| formula | space group | system | theory | computed band gap [eV] | measured |
|---|---|---|---|---|---|
| rhombohedral GeSe | - | - | GGA-PBE | 0.4 | GeSe (orthorhombic): band gap 1.2 eV (approximate value) |
| WSSe | R3m | - | PBE+rVV10L | 0.8 | WSSe (R3m): optical gap 1.84 eV (film, 1 layer, photoluminescence band centre) |
| MoTaSe4 | Cm, No. 8 | nanosheet, 5-layer | r2SCAN+rVV10 | 0.0 | - |
| CuNaO2 | C2/m, No. 12 | (010) surface plane, 6.9 Å slab | r²SCAN | 0.5 | - |
| ZnMgO2 | - | thin film exposing the (110) face, film thickness ~8 Å, {100}-oriented with respect to the parent cubic axes, Hg in place of the outermost Zn | PBE+D3 | 0.0 | - |
| TiSiO4 | Cmmm, No. 65 | - | AM05 | 1.0 | - |
| Al2SeS | R3m, No. 160 | - | PBE+D3(BJ) | 1.3 | - |
| AlGa2InO6 | Cm, No. 8 | - | WC | 1.8 | - |
| TiSeS | - | sheet | r²SCAN | 0.6 | - |
| GaAl3In4P8 | P3m1, No. 156 | - | HSE06@PBE | 2.1 | - |
| β-Si3N4 | - | (0001) surface plane, 4.4 Å slab | PBE0@PBE | 3.3 | bulk Si3N4 (amorphous): band gap 5.0 eV (298 K) |
| AlCo | R-3m, No. 166 | (10-10) surface plane, 6.2 Å slab | GGA-PBE | 0.0 | bulk AlCo (Pm-3m): band gap 0 eV (metallic, no gap) |